Formula & Symmetry & Case & Theory & Remark & Result & expt. \\
\hline
orthorhombic As1 Ba2 Mg1 P1 & Cmc2$_1$ & - & DD-r2SCANH with spin-orbit coupling & - & smallest vertical gap relative to the band gap E$_g$, both from DD-r2SCANH 0.25 eV & - \\
orthorhombic Bi2 Ca3 O1 & Cmcm & - & r2SCAN+rVV10 & - & elastic shear modulus 26 GPa; tensile modulus 65 GPa & - \\
orthorhombic Ge7 La4 & C222$_1$ & - & r2SCAN meta-GGA & - & average volume per atom 24.5 Å3/atom & - \\
stannite Ag$_2$CdSnS$_4$ & - & (001) face & r2SCAN meta-GGA & - & IP 5.53 eV & - \\
Mg2Si & Fm-3m & (110) surface & r2SCAN+rVV10 & - & surface energy per unit area 0.97 J m-2 & - \\
tetragonal Nb8 Zn1 & I4/mmm & - & r2SCAN meta-GGA & - & elastic shear modulus 23 GPa; tensile modulus 67 GPa & - \\
monoclinic GaTe & - & - & HSE06 hybrid DFT & - & computed minimum direct band gap 1.70 eV; computed SOC-corrected band gap 1.62 eV & band gap 1.66 eV (layered, 300 K), band gap 1.8 eV (monoclinic, direct) \\
tetragonal Fe4 Si1 & I4/m & neutral Fe vacancy (V$_{Fe}$) & r2SCAN meta-GGA & - & net magnetic moment of the vacancy supercell relative to the pristine supercell -2.65 μ_B & - \\
CuAu-ordered Ga2AsP & P-4m2 & - & HSE06 hybrid DFT & - & computed minimum direct band gap 1.90 eV; computed SOC-corrected band gap 1.82 eV; calculated density 4.71 g/cm³; formation energy with respect to competing phases 9 meV/atom & Ga2AsP (alloy, F-43m): band gap 2.0 eV (300 K); GaP0.5As0.5 (alloy, F-43m): smallest direct gap 2.04 eV (polycrystal, 1e+17 carriers per cm³, 300 K, electroreflectance) \\
monoclinic K2 O5 Ti2 & C2/m & - & r2SCAN meta-GGA & - & depth of the electron polaron state below the conduction band minimum 1.40 eV; self-trapping energy of the electron polaron 0.51 eV; E$_{CBM}$ − E$_{level}$ for an electron self-trapped on titanium 1.40 eV & - \\
orthorhombic Ge1 N1 Ti3 & Cmcm & (130) face & RPBE & - & RPBE adsorption energy of O -2.58 eV & - \\
cubic Pt1 Sn15 Te16 & Im$\bar{3}$m & - & r2SCAN+rVV10 & - & elastic shear modulus 24 GPa; tensile modulus 61 GPa & - \\
hexagonal Ca1 Ga2 P2 & P6$_3$/mmc & - & r2SCAN+rVV10 & - & bulk modulus K 74 GPa & - \\
triclinic C1 La8 O26 Si5 Sr2 & P1 & - & r2SCAN meta-GGA & - & total magnetic moment per atom 0.00 μB per atom & - \\
SeOF2 & P21 & - & r2SCAN+rVV10 & - & elastic shear modulus 11 GPa; tensile modulus 28 GPa & - \\
triclinic Cu2 S3 Se1 Si1 Zn1 & P1 & (101) face & r2SCAN meta-GGA & - & surface energy per unit area 0.52 J m-2 & - \\
orthorhombic Ag2 Cd1 In1 & Pmm2 & - & r2SCAN meta-GGA & - & total magnetic moment per atom 0.00 μB per atom & - \\
orthorhombic In4 Rh2 Sc5 & Pbam & - & r2SCAN meta-GGA & - & average volume per atom 20.5 Å3/atom & - \\
orthorhombic Br3 Cd1 In1 & Pnma & - & G0W0@r2SCAN (with r2SCAN's spin-orbit coupling added) & - & computed minimum direct band gap (G0W0+SOC) 3.62 eV; computed ΔE$_g$ (direct minus fundamental, SOC-corrected G0W0) 0.10 eV & - \\
orthorhombic Ti3 W13 & Amm2 & - & r2SCAN meta-GGA & - & calculated density 16.61 g/cm³; formation energy with respect to competing phases 29 meV/atom; E$_{coh}$ 7.41 eV atom⁻¹; density of states at the Fermi level 0.56 per eV per atom & - \\
cubic Nb3 Ni2 Si1 & Fd$\bar{3}$m & (100) face, NSP calculation & r2SCAN meta-GGA & - & surface energy per unit area 2.71 J m-2 & - \\
monoclinic N5 Na5 V2 & C2/m & - & revTPSS & - & formation energy from the elements -0.50 eV atom⁻¹ & - \\
hexagonal N2 W1 Y1 & P6$_3$/mmc & (10$\bar{1}$2) face & r2SCAN meta-GGA & perhaps lowered by a distortion & surface energy per unit area 0.86 J m-2 & - \\
tetragonal La3 Ni4 O2 P4 & I4/mmm & - & r2SCAN meta-GGA & - & elastic shear modulus 51 GPa; tensile modulus 133 GPa & - \\